At the HSE06@PBE level, hexagonal boron nitride (P-6m2, hexagonal) (+4.5% equibiaxial strain in (0001), other strain components zero) shows a computed E_gap of 5.38 eV. Experimentally, unstrained BN (P-6m2) has an optical gap of 6.04 eV (deep-UV cryogenic micro-photoluminescence of the exciton). According to HSE06@PBE, W3MoS2Se6 (Pm) (+3% uniaxial strain along [010]) has a computed E_gap of 1.26 eV. At the HSE06 level, LaYSc2O6 (P4/mmm) shows a computed E_gap of 3.95 eV. At the PBEsol level, orthorhombic Hf2ZrTiO8 (hafnium zirconium titanium oxide) (Pmm2, orthorhombic) shows a computed E_gap of 2.31 eV. According to PBE, a nanosheet of Sn4STe7 has a computed E_gap of 0.00 eV. At the r2SCAN level, tetragonal ZrTi3NbN5 (zirconium titanium niobium nitride) (I4mm, tetragonal) ((001) in-plane biaxial strain of +1.2%) shows a computed E_gap of 0.00 eV. At the HSE06@PBE level, a nanosheet of BiInSe3 (bismuth indium selenide) (εyy = +3.6%, other strain components zero, y in-plane and ⊥ shortest lattice vector) shows a computed E_gap of 1.21 eV. According to HSE06, pyrochlore Lu2Ti2O7 (Fd-3m) (-2% biaxial strain in the (001) plane) has a computed E_gap of 3.99 eV. At the revTPSS level, YAu2Tl (Fm-3m) (at 1 GPa) shows a computed E_gap of 0.00 eV. At the PBE level, trigonal Ni2Bi3 intermetallic (P-3m1, trigonal) shows a computed E_gap of 0.00 eV. According to revPBE, tetragonal Ca2HfZrO6 (calcium hafnium zirconium oxide) (P4/mmm, tetragonal) has a computed E_gap of 3.53 eV. At the PBE level, tetragonal La2NiS4 (lanthanum nickel sulfide) (I4/mmm, tetragonal) (uniaxial strain ε = -3% along [001]) shows a computed E_gap of 0.00 eV. At the vdW-DF-cx level, tetragonal HfTi4N5 (hafnium titanium nitride) (I4/m, tetragonal) (uniaxial strain ε = +3% along [001]) shows a computed E_gap of 0.00 eV. At the GW (G0W0 from PBE) level, orthorhombic Ge2SSe (Pmn21, orthorhombic) (+2.4% equibiaxial strain in (010), other strain components zero) shows a computed E_gap of 1.55 eV. Experiment gives unstrained Ge2SSe (alloy, Pnma) a band gap of 1.38 eV (polarised absorption and photoreflectance). At the PBE level, orthorhombic Nb2WRuO8 (niobium tungsten ruthenium oxide) (Cmm2, orthorhombic) shows a computed E_gap of 0.17 eV. According to rev-vdW-DF2, monoclinic Sn2Ge2SeTe3 (Pm, monoclinic) (+1% equibiaxial strain in (001), other strain components zero) (remark: doubtful: two programs disagree under rev-vdW-DF2) has a computed E_gap of 0.39 eV. According to r2SCAN, tetragonal AuYO2 (gold yttrium oxide) (P4mm, tetragonal) has a computed E_gap of 0.00 eV. According to PBE, trigonal InGa2Al3N6 (indium gallium aluminum nitride) (P3m1, trigonal) has a computed E_gap of 1.27 eV. According to HSE06, trigonal ScCu2InO4 (scandium copper indium oxide) (P-3m1, trigonal) ((0001) in-plane biaxial strain of -1%) has a computed E_gap of 2.15 eV. According to WC, Hf2TiO6 (I4/mmm) has a computed E_gap of 1.41 eV. According to PBE, rhombohedral AuAlPI (R3m, rhombohedral) (constrained to the AuAlPBr lattice) has a computed E_gap of 0.00 eV. According to r²SCANh, hexagonal Ga2AlSb3 (gallium aluminum antimonide) (P63mc, hexagonal) has a computed E_gap of 0.84 eV. At the PBE level, MgGeN2 (P3m1) (remark: doubtful: the gap is so narrow that the bands may be crossed or inverted) shows a computed E_gap of 0.13 eV. When MgGeN2 (Pna21) is measured, the band gap is 4.28 eV (film, optical transmittance). According to revPBE, rhombohedral SnSi7C8 (R3m, rhombohedral) has a computed E_gap of 0.43 eV. According to LDA (VWN), hexagonal IrZn intermetallic (P63/mmc, hexagonal) has a computed E_gap of 0.00 eV. According to r2SCAN, Zr3N4 (Fd-3m) has a computed E_gap of 0.97 eV. As measured, Zr3N4 (cubic Th3P4 type, I-43d) has a band gap of 1.6 eV (direct; spectroscopy combined with theory, soft X-ray spectroscopy). At the PBEsol level, Ga3AlO6 (Cm) (-1% biaxial strain in the (010) plane) shows a computed E_gap of 2.75 eV. Experimentally, Al0.5Ga1.5O3 (alloy, monoclinic beta, C2/m) has a band gap of 5.15 eV (film, XPS energy loss onset). At the HSE06@PBE level, rock salt magnesium telluride shows a computed E_gap of 1.04 eV. In the lab, MgTe (phase not stated) shows a band gap of 3.6 eV. At the PBE level, CaTi4S8 (R-3m) (+1% uniaxial strain along [11-20]) shows a computed E_gap of 0.00 eV. At the GLLB-SC level, tetragonal SrCdF4 (strontium cadmium fluoride) (P4/nmm, tetragonal) shows a computed E_gap of 7.27 eV. According to HSE06@PBE, alpha-sodium aluminium hydride has a computed E_gap of 5.79 eV. According to GLLB-SC, monoclinic ScInYGaN4 (P2/m, monoclinic) (uniaxial strain ε = -1.6% along [100]) has a computed E_gap of 0.81 eV.